Calculated properties

Calculations on SbNbO₄ [P2₁/c] with r2SCAN yield a density of 5.504 g/cm³, a mean distance to the nearest neighbour of 1.915 Å, a lattice constant a of 7.617 Å, a lattice constant b of 5.382 Å, a lattice constant c of 8.363 Å and a β of the conventional cell of 101.2 °. When SbNbO4 (stibiocolumbite, Pna21) is measured, the density is 5.68 g/cm³.

With vdW-DF3-opt2, we obtain for Mg₂Al₂Se₃Te₂ [P3̄m1] a volume of 26.1 Å³/atom.

Calculations on Cd₄SSe₂Te [R3m] with PBEsol yield a volume of 22.7 Å³/atom.

Calculations on HfZrPb [P4/nmm] with MACE-MPA-0 (machine-learned potential) (remark: without LO-TO splitting) yield a top optical phonon of 150 cm-1.

Calculations on BaHfAs2O8 [C2/m] with PBEsol (remark: without LO-TO splitting) yield a top optical phonon of 931 cm-1.

Calculations on Na₂LaBiTeS₃ [Pm] with OFR2 yield a hole mass (harmonic mean over directions) of 0.718 m_e and an energy of mixing from Na2LaBiTe4 and Na2LaBiS4 in the P2/m structure of 10.26 meV/atom.

Calculations on PtPd₂In [P4/mmm] with HSE06 yield an elastic constant C13 of 152.8 GPa, an elastic constant C33 of 214.9 GPa, an elastic constant C44 of 80.26 GPa, a Poisson's ratio (Hill average) of 0.365, a longitudinal speed of sound in a polycrystal of 4.232 km/s and a transverse speed of sound in a polycrystal of 1.951 km/s.

Calculations on RbAgS [P6₃/mmc] with PBEsol+D3(BJ) yield a volume of 24.9 Å³/atom.

Calculations on ZrTe [P6̄m2] with PET-OMAD-S (machine-learned potential) yield a volume of 23.4 Å³/atom. In experiments on it, the volume is 23.68 Å³/atom (diffraction).

Calculations on AgCuAl₂Te₄ [I4̄] with PBEsol yield a volume of 28.3 Å³/atom.

Calculations on ordered Sn₀.₂₅Si₀.₇₅ [R3̄m] (in the GeSi₃ lattice) with PBEsol yield a lowest optical phonon at the zone centre (negative if imaginary) of 35.32 cm⁻¹.

Calculations on Ba2RhTaO6 [Fm-3m] with HSE06 (remark: doubtful) yield a mean electron mass of 0.43 m_e.

Calculations on Ag₃In₃TeSe₅ [Cm] with PBEsol yield a density of 7.340 g/cm³, a mean distance to the nearest neighbour of 2.743 Å, a lattice constant a of 6.908 Å, a lattice constant b of 11.96 Å, a lattice constant c of 6.924 Å and a β of the conventional cell of 109.7 °.

Calculations on LiHgSBr [P3m1] with LDA yield an energy of formation of -1.06 eV/atom.

With LDA, we obtain for Y2Ni2Te [P-6m2] a volume of 20.8 Å³/atom.

Calculations on ZrHfNbN₃ [P3m1] with LDA yield a volume of 11.0 Å³/atom.

With SevenNet-0 (machine-learned potential), we obtain for NiGe [P213] a lowest optical phonon at the zone centre (negative if imaginary) of 65.81 cm⁻¹.

Calculations on Eu₄AgAs [Cmmm] with r2SCAN+D3(BJ) yield a net moment of 5.07 μB/atom.

Calculations on K₄SnGeSe₂Te₂ [Pm] with BLYP (remark: doubtful: it includes the strain energy of another functional's geometry) yield an energy of mixing from K2SnSeTe and K2GeSeTe in the P21/m structure of 0.723 meV/atom.

Calculations on Al3P2As [P3m1] with PET-OMAD-S (machine-learned potential) yield a shear modulus (Hill average) of 40.10 GPa, a Young's modulus (Hill average) of 102.7 GPa, an elastic constant C11 of 140.3 GPa, an elastic constant C12 of 52.10 GPa, an elastic constant C13 of 42.14 GPa and an elastic constant C33 of 147.6 GPa.

With HSE06, we obtain for GaBP₂ [P3m1] ((0001)-plane biaxial strain: +3%, cell clamped out of plane) a calculated band gap of 1.02 eV.

With PBEsol, we obtain for Cs₃RbHFBr₂ [Pm] a shear modulus (Hill average) of 4.57 GPa, a Young's modulus (Hill average) of 12.26 GPa, a highest zone-centre vibration of the computed cell of 552.6 cm⁻¹, an energy of mixing from Rb4HFBr2 and Cs4HFBr2 in the P2/m structure of 5.033 meV/atom, a Poisson's ratio (Hill average) of 0.341 and a longitudinal speed of sound in a polycrystal of 2.202 km/s.

With SevenNet-0 (machine-learned potential), we obtain for Ba2CuAuO4 [P4/mmm] (-2% biaxial strain in the (100) plane) a volume of 17.5 Å³/atom.

With optB88-vdW, we obtain for MoSeTe [P3̄m1] a density of states within about 0.2 eV of the Fermi level of 0.526 states/eV per atom.

Calculations on SrIr₃B₂ [P6/mmm] with SG4 yield a bulk modulus of 242 GPa.

With SCAN, we obtain for TaAlB [Cmcm] a density of states within about 0.4 eV of the Fermi level of 0.332 states/eV per atom.

With revTPSS, we obtain for MgSnAsSb [R3m] a calculated smallest direct gap of 0.185 eV.

With HSEsol, we obtain for ZrAuAl [P63mc] a density of states within about 0.2 eV of the Fermi level of 0.204 states/eV per atom.

Calculations on CdAgZn [P-6m2] with r2SCAN yield a density of states within about 0.2 eV of the Fermi level of 0.226 states/eV per atom and a mean Fermi velocity of 11.98 10⁵ m/s.

Calculations on ordered SnS₁.₅Te₀.₅ [Pm] (in the W₂S₃Te lattice) with rev-vdW-DF2 yield a density of states within about 0.2 eV of the Fermi level of 0.419 states/eV per atom.

Calculations on AlB₂N₃ [P3m1] (at a pressure of 10 GPa) with MN12-SX yield a calculated band gap of 4.59 eV.

With PBEsol+DMFT, we obtain for Mg3Mn3Se4Te2 [P3m1] (+3% biaxial strain in the (0001) plane) (remark: not the ground state) a calculated band gap of 1.60 eV.